Simulation summary

With DFT-LDA, we obtain for orthorhombic Nb2N3 (Pnma) an atomic volume of 10 Å^3/atom.
Calculations on orthorhombic InAl4N5 (Cmc2_1) with r²SCAN yield an atomic volume of 11 Å^3/atom.
Calculations on monoclinic LiNb2O3(OH) (P2_1/m) with r²SCAN yield an atomic volume of 9 Å^3/atom.
With r2SCAN+rVV10, we obtain for triclinic CuIn2Al2F15 (P-1) an atomic volume of 12 Å^3/atom.
With r²SCAN, we obtain for tetragonal BaLaHf2N4 (P4mm) an atomic volume of 17 Å^3/atom.
With r²SCAN, we obtain for tetragonal VMnCoIr5 (P4/mmm) an atomic volume of 14 Å^3/atom.
With r²SCAN, we obtain for cubic beryllium tungstate (Pm-3n) an atomic volume of 23 Å^3/atom.
With r²SCAN, we obtain for AlO2H (P63/mmc) an atomic volume of 8 Å^3/atom. Experiment gives AlO2H (Pnma) a volume of 7.38 Å³/atom (diffraction).